DFT results

compound & symmetry & case & lab value & method & remark & result \\
\hline
Ni3Cu & No. 123 & - & - & r²SCAN+SOC & - & electronic DOS in a window of about ±0.2 eV centered on the Fermi energy 0.997 states/eV per atom; largest single-site spin moment (m_max) 0.729 μ_B; largest single-atom μ_orb (magnitude) 0.047 μ_B \\
Hf2ZrNbN4 & No. 187 & - & - & TM & - & ΔH_f -1.68 eV/atom \\
PbSnS3 & No. 12 & - & - & DFT-r2SCAN & - & hole effective mass (harmonic mean over directions) 0.671 mₑ \\
Ga3BP3Sb & No. 38 & - & - & PET-OMat-S (machine-learned potential) & - & cell volume per atom 20.3 Å^3/atom \\
Rb2NbSeBrCl4 & I4mm & - & - & DFT-HSE06 & doubtful: it includes the strain energy of another functional's geometry & Rb2NbSeCl5–Rb2NbSeBr5 mixing energy (I4mm endmembers as reference) -5.096 meV per atom \\
Ni2CuZn5 & No. 139 & - & - & vdW-DF-cx & - & cell volume per atom 12.0 Å^3/atom \\
2H-SnS2 & - & biaxial ε_∥ = -3%, (0001) plane & unstrained SnS2 (CdI2 type (C6), P-3m1): smallest direct gap = 2.88 eV (direct transition, optical absorption) & HSE06+D3(BJ) & - & computed E_g (direct) 2.811 eV \\
MnFe2Co3 & P4/mmm & -1.2% biaxial strain in the (110) plane & - & DFT-r2SCAN & - & total magnetic moment per atom 2.33 μB/atom \\
InGeTe2 & No. 166 & under uniaxial strain of -1% in the [1-100] direction & - & DFT-r2SCAN & - & cell volume per atom 28.2 Å^3/atom \\
SrAu4Ag & F-43m & - & - & DFT-PBEsol & - & ΔH_f -0.39 eV/atom \\
ErCu4Zn & F-43m & - & - & DFT-HSE06 & - & cell volume per atom 14.9 Å^3/atom \\
Ca2CN2O & No. 166 & - & - & DFT-HSE06 & - & ΔH_f -1.61 eV/atom \\
KNa2ZnH5 & Immm & - & - & DFT-r2SCAN & - & cell volume per atom 12.9 Å^3/atom \\
Zn4STe3 & No. 121 & - & - & HSEsol+SOC & - & CBM effective mass 0.14 mₑ \\
Mg2GeO4 & Fd-3m & +1.2% uniaxial strain along [001] & unstrained Mg2GeO4 (Fd-3m): volume = 10.01 Å³/atom (diffraction) & r²SCAN-L & - & cell volume per atom 10.1 Å^3/atom \\
CdHg3SSeTe2 & Cm & - & - & rev-vdW-DF2 & doubtful: it includes the strain energy of another functional's geometry & ΔH_f -0.19 eV/atom \\
AlScN2 & No. 12 & biaxial ε_∥ = -3%, (100) plane & - & DFT-PBEsol & - & computed bandgap energy 0.42 eV \\
LaGeNO2 & No. 74 & - & - & DFT-PBEsol & without LO-TO splitting & top zone-centre optical mode 768 cm^-1 \\
Ga2Al2PSb2As & C2 & - & - & DFT-PBEsol & - & computed E_g (direct) 0.900 eV \\
MgO & - & - & volume = 9.31 Å³/atom (296 K, diffraction) & DFT (LDA) & - & cell volume per atom 9.0 Å^3/atom \\
VPbO2 & No. 166 & under uniaxial strain of +1% in the [11-20] direction & - & DFT-PBEsol & - & c lattice constant 20.69 Å; mass per unit volume 8.465 g/cm^3; mean NN distance 2.134 Å; d_min(Pb–first shell) 2.491 Å; d_max from Pb to its first coordination shell 2.491 Å; mean lateral strain ε_lat -0.519 % \\
Be2PN3 & No. 36 & pressure: 5 GPa & - & DFT-PBEsol & - & static dielectric constant κ 8.7 \\
PtPd2 & No. 164 & biaxial ε_∥ = +1%, (0001) plane & - & SevenNet-0 (machine-learned potential) & - & strain-induced change in total energy 3.087 meV per atom; mean in-plane stress (negative in compression) 3.070 GPa \\
stannite-type Cu2CdSnSe4 & - & under uniaxial strain of +4.5% in the [001] direction & unstrained Cu2CdSnSe4 (I-42m): volume = 24.26 Å³/atom (diffraction) & BLYP+D3 & - & cell volume per atom 25.1 Å^3/atom \\
Ca4YScTe6 & C2/m & - & - & DFT-PBEsol & - & Debye temperature from elastic constants 258.6 K \\
IO2F & Cc & - & - & rVV10 & - & lattice parameter along the a axis 8.478 Å; unit cell dimension b 5.495 Å; c lattice constant 5.810 Å; mass per unit volume 4.644 g/cm^3; mean NN distance 1.886 Å; β angle of the conventional unit cell 109.9 degrees \\
YGa3N4 & No. 121 & - & - & EV93 & - & ⟨ε_∞⟩ 6.163; directionally averaged long-wavelength refractive index 2.483; optical birefringence (extraordinary minus ordinary) -0.007 \\
CdTlAs3O6 & No. 146 & - & - & HSE03 & - & computed bandgap energy 3.35 eV \\
LaPt2Zn2 & No. 123 & - & - & DFT-r2SCAN & - & electronic DOS in a window of about ±0.2 eV centered on the Fermi energy 0.446 states/eV per atom; intraband plasma frequency ω_p (isotropic average) 5.253 eV; basal-plane Drude plasma energy ħω_p 5.877 eV; c-axis Drude plasma frequency 3.702 eV; product of resistivity and electron mean free path, averaged over directions 12.57 10⁻¹⁶ Ω m²; (ρλ)_ab 10.15 10⁻¹⁶ Ω m² \\
ScBa2TaO6 & No. 38 & - & - & DFT-PBEsol & doubtful & hole effective mass (harmonic mean over directions) 1.672 mₑ \\
NiPt2Zn & No. 123 & same cell size and shape as NiCu2Zn & - & LAK & - & total magnetic moment per atom 0.24 μB/atom \\
zincblende CdS & No. 216 & under uniaxial strain of +2% in the [110] direction & unstrained CdS (F-43m): volume = 24.81 Å³/atom (diffraction) & Stillinger-Weber (force field) & - & cell volume per atom 25.1 Å^3/atom \\